At the PBEsol level, SrPdP [P-6m2, no. 187] shows a density of 5.81 g/cm³ and a states at Fermi level of 0.43 per eV per atom.
According to DD-r2SCANH with spin-orbit coupling, chalcopyrite LiGaTe2 [I-42d] has an excess of the least direct gap over the band gap by DD-r2SCANH of 0.13 eV.
According to r²SCAN, LuAuAl [P-62m] has a density of 11.14 g/cm³, an energy above competing phases of -81 meV/atom, a cohesive energy of 4.61 eV/atom and a states at Fermi level of 0.47 per eV per atom.
According to r²SCAN, Sm4Mn2Sb3O4 [I4/mmm, no. 139] has a formation energy of -2.31 eV per atom.
According to r²SCAN, LiRhSe2 [P-3m1] has a volume of 18.0 Å³ per atom.
At the r2SCAN+rVV10 level, CsSb2I5Cl2 [Fmm2, no. 42] shows a magnetic moment of 0.00 μB per atom.
At the an independent-particle absorption spectrum (r2SCAN+rVV10, shifted to HSE06's gap) level, NaPa3O8 [C2/m, no. 12] (gap: HSE06, wavelength: 589, thickness: 500) shows a theoretical height of the onset of absorption above the band gap of 0.14 eV, a spread of the onset of absorption between polarisations of 0.09 eV, an absorption coefficient at 589 nm of 0.00 per μm, a limiting solar efficiency of a film 500 nm thick of 0.0 %, a refractive index at 589 nm of 2.24 and a birefringence at 589 nm of 0.079.
According to r2SCAN+rVV10, BaSe2 [I4/mcm, no. 140] has a formation energy of -1.63 eV per atom.
According to r2SCAN+rVV10, CaCl2 [R-3m, no. 166] has a formation energy of -2.78 eV per atom. As measured, CaCl2 (Pnnm) has a formation enthalpy of -795.7 kJ/mol (298 K, experimental value from the JANAF tables).
At the r²SCAN level, NaTl2Sn [I4/mmm, no. 139] shows a formation energy of -0.09 eV per atom.
According to r²SCAN, NaCu3Pb5 [P6/mmm, no. 191] has a theoretical band gap of 0.00 eV.
At the r²SCAN level, YAuS2 [P-421m, no. 113] shows a density of 6.72 g/cm³, an energy above competing phases of 128 meV/atom and a cohesive energy of 4.78 eV/atom.